Computed values

Calculations on VGaSb in P3_112 with PBEsol yield a volume of 16.6 Å³ per atom.

With PET-OMAD-S (machine-learned potential), we obtain for ordered CuAl0.5In0.5Se2 in I-4 a volume of 22.7 Å³ per atom.

Calculations on PtCu5 in P-3m1 with PBEsol yield a volume of 12.3 Å³ per atom.

Calculations on zinc-blende indium arsenide with PBEsol yield a volume of 28.3 Å³ per atom. When it is measured, the volume is 27.79 Å³/atom (diffraction).

With PBEsol, we obtain for ordered Cd0.75Zn0.25Se in P-43m a volume of 27.0 Å³ per atom.

With PBEsol, we obtain for PtPd2Ni in R3m a volume of 13.8 Å³ per atom.

With PET-MAD-S 1.6 (machine-learned potential), we obtain for ordered Al0.25Ga0.75As0.25P0.75 in R3m a volume of 20.9 Å³ per atom.

Calculations on Ag in Fm-3m with SCC-DFTB (tight binding) yield a volume of 19.3 Å³ per atom. Measurements on it find a volume of 17.06 Å³/atom (diffraction).

Calculations on TiNb2Al9 in C2/m with r2SCAN yield a volume of 15.7 Å³ per atom.

Calculations on HfSi2N4 in Pm with MACE-MPA-0 (machine-learned potential) yield a volume of 12.4 Å³ per atom.

Calculations on MgPb4SnSe5S in Pm with PET-OMAD-S (machine-learned potential) yield a volume of 26.3 Å³ per atom.

With vdW-DF-cx, we obtain for SnSTe in P3m1 a volume of 26.9 Å³ per atom.

With SevenNet-0+D3(BJ) (machine-learned potential), we obtain for ordered InTe0.5Se0.5 in P3m1 a volume of 32.4 Å³ per atom.

Calculations on Zn2AsBr in R3m with PET-OMAD-S (machine-learned potential) yield a volume of 24.9 Å³ per atom.

Calculations on cubic cadmium sulfide in F-43m with PET-OMat-S (machine-learned potential) yield a volume of 26.1 Å³ per atom. In experiments on it, the volume is 24.81 Å³/atom (diffraction).

Calculations on rammelsbergite (NiAs2) in Pnnm with LDA yield a volume of 15.6 Å³ per atom. Experimentally, NiAs2 (Pnnm) has a volume of 16.29 Å³/atom (diffraction).

With PBE+D3(BJ), we obtain for TiSn2S6 in C2/m a volume of 21.3 Å³ per atom.

Calculations on alpha-quartz germanium dioxide with MACE-MPA-0 (machine-learned potential) yield a volume of 14.4 Å³ per atom. Experiment gives it a volume of 13.53 Å³/atom (diffraction).

Calculations on PbF2 in Fm-3m with PBEsol yield a volume of 17.1 Å³ per atom. In the lab, it shows a volume of 18.02 Å³/atom (diffraction).

With PBE+D4, we obtain for InGa2Al3As6 in Cm a volume of 23.8 Å³ per atom.

With SevenNet-l3i5 (machine-learned potential), we obtain for iron(II) oxide in P4_2/mmc (remark: not the ground state) a volume of 12.7 Å³ per atom. Experimentally, FeO (R-3m) has a volume of 10.07 Å³/atom (8 K, diffraction).

Calculations on delta′-NbN in P63/mmc with PBEsol yield a volume of 10.4 Å³ per atom. In experiments on it, the volume is 10.55 Å³/atom (diffraction).

Calculations on SnSi2O6 in C2/c with PBE yield a volume of 12.6 Å³ per atom.

Calculations on W3GeSi5 in Imm2 with PBE yield a volume of 14.0 Å³ per atom.

Calculations on ordered In0.2Al0.8Sb in R3m with PBE yield a volume of 31.4 Å³ per atom.

With MACE-MPA-0 (machine-learned potential), we obtain for TaNbW3 in I4mm a volume of 16.8 Å³ per atom.

Calculations on Ge3As4 in P-43m with PET-OMAD-S (machine-learned potential) yield a volume of 22.7 Å³ per atom.

With MACE-MPA-0 (machine-learned potential), we obtain for hcp ruthenium a volume of 13.9 Å³ per atom. Experiment gives Ru (P63/mmc) a volume of 13.55 Å³/atom (diffraction).

Calculations on Mg2Zn2SeTe3 in Pm with PBE+D3(BJ) yield a volume of 28.9 Å³ per atom.

Calculations on Sn3Si5C4 in Pm with r2SCAN yield a volume of 16.1 Å³ per atom.

With rVV10, we obtain for carbon in Fd-3m a volume of 5.8 Å³ per atom. Measurements on it find a volume of 5.67 Å³/atom (303 K, diffraction).

Calculations on Ga3Se2S in Cm with PET-MAD-S 1.6+D3(BJ) (machine-learned potential) yield a volume of 23.4 Å³ per atom.